Simulation summary

Within HSE06+D3, CBrN (space group Pmmn) (+1.6% biaxial strain in the (010) plane, other dimensions held) is found to have a computed direct band gap of 6.520 eV, a strain energy E_s of 0.792 meV per atom and a mean in-plane stress σ_∥ (positive = tensile) of 0.492 GPa. orthorhombic Al2Ga3AsNP3 (space group C2221) (+1.5% biaxial strain in the (001) plane, other dimensions held) was studied in DFT-HSE06, where its computed direct band gap equals 1.854 eV. Within DFT-HSE06, rhombohedral PbZrO3 (PZO) (space group R-3c) (+3% shear strain between [1-100] and [0001]) is found to have a computed direct band gap of 3.571 eV, an optical transition energy (median) of 7.736 eV, a strain energy E_s of 1.255 meV per atom and a shear stress σ_s of 1.611 GPa. Within optB88-vdW, RbAu2PSe4 (space group I222) (+1.5% biaxial strain in the (001) plane) is found to have a computed direct band gap of 1.523 eV. Within DFT-HSE06, Cs2H2Te (space group C2/c) (-1% biaxial strain in the (010) plane) is found to have a computed direct band gap of 3.674 eV, a strain energy E_s of 0.408 meV per atom and a mean in-plane stress σ_∥ (positive = tensile) of -0.183 GPa. orthorhombic ordered Al0.6In0.4N (space group Immm) (on the lattice of Sc3In2N5) was studied in rSCAN, where its computed direct band gap equals 1.392 eV. Within LDA+SOC, tetragonal AlInNa2Se4 (space group I-4) is found to have a computed direct band gap of 1.692 eV. Bi2OS2 (space group P4/nmm) (at 2 GPa) was studied in MVS, where its computed direct band gap equals 1.196 eV. In experiments on Bi2OS2 (tetragonal layered, CeOBiS2 type, P4/nmm) at ambient pressure, the band gap is 0.99 eV (powder, diffuse reflectance). tetragonal CuRbC2 (space group P4/mmm) was studied in DFT-HSE06, where its computed direct band gap equals 3.309 eV, its polycrystalline shear modulus in the Voigt-Reuss-Hill approximation equals 13.79 GPa, its aggregate Young's modulus Y (VRH) equals 35.82 GPa, its c11 equals 28.60 GPa, its c12 equals 13.94 GPa and its c13 equals 0.01 GPa. rhombohedral Ba2SbBr (space group R-3m) was studied in DFT-r2SCAN, where its computed direct band gap equals 1.299 eV. Within HSE06+D3, triclinic C12H4F4Cl2O2 (space group P-1) is found to have a computed direct band gap of 2.699 eV and a hole eff. mass (directional harmonic avg.) of 2.475 m0. cubic PbBe3S4 (space group P-43m) was studied in DD-r2SCANH, where its computed direct band gap equals 2.425 eV. Within rev-vdW-DF2, trigonal ScGe2SbTe5 (space group P3m1) is found to have a computed direct band gap of 0.410 eV. Within PBE0, triclinic N2S7 (space group P-1) is found to have a computed direct band gap of 3.771 eV. SnGe3O8 (space group C2/m) was studied in DFT-r2SCAN, where its computed direct band gap equals 2.037 eV. RbTaF6 (space group R-3m) was studied in DFT-r2SCAN, where its computed direct band gap equals 6.926 eV. Within B3PW91, BaAl2HfO6 (space group R32) is found to have a computed direct band gap of 5.048 eV. Within DFT-PBEsol, tetragonal Ga2Ca3O6 (space group I4/mmm) (-2% uniaxial strain along [100]) is found to have a computed direct band gap of 2.451 eV. Within HSE06+D3(BJ), C6H2B2Cl2O4 (space group P-1) (at 1 GPa) is found to have a computed direct band gap of 4.526 eV. Within SCAN0, C6H4BrNO (space group P21/c) is found to have a computed direct band gap of 5.143 eV. trigonal PbScIO6 (space group P312) was studied in TASK, where its computed direct band gap equals 3.034 eV. Within DFT-HSE06, SnPbGe4Si10 (space group Amm2) (+1.5% biaxial strain in the (010) plane) is found to have a computed direct band gap of 0.900 eV. Within TASK, monoclinic C5H5FBrN (space group P21/m) is found to have a computed direct band gap of 3.106 eV. Within DFT-HSE06, orthorhombic Ta2O5 (tantala) (space group Pmmn) (+0.5% uniaxial strain along [100]) is found to have a computed direct band gap of 4.095 eV. As measured, unstrained Ta2O5 (Amm2) has a band gap of 4.0 eV (powder, diffuse reflectance). rhombohedral BiCaBaBr (space group R-3m) (-4.5% uniaxial strain along [1-100]) was studied in LDA (VWN), where its computed direct band gap equals 1.566 eV. C8H8N4O2 (space group P21/c) (at 2 GPa) was studied in r2SCAN+D3(BJ), where its computed direct band gap equals 4.598 eV. Within revM06, half-Heusler RhThSb is found to have a computed direct band gap of 2.917 eV. Within HSE06+D3, tetragonal SiTe2 (silicon ditelluride) (space group I4/mcm) is found to have a computed direct band gap of 0.969 eV and a hole eff. mass (directional harmonic avg.) of 1.140 m0. tetragonal ordered Cd0.4Mg0.6Se (space group I-4m2) was studied in DFT-HSE06, where its computed direct band gap equals 2.492 eV. orthorhombic SeO2Cl2 (space group Fdd2) (at 2 GPa) was studied in r2SCAN+D3(BJ), where its computed direct band gap equals 2.823 eV. Within sX-LDA, Cd2InSbO6 (space group R3) (+2.25% uniaxial strain along [0001], other dimensions held) is found to have a computed direct band gap of 2.075 eV. Within r2SCAN+D3(BJ)-ATM, tetragonal CTe2 (carbon ditelluride) (space group P42/mnm) (at 1.5 GPa) is found to have a computed direct band gap of 1.351 eV.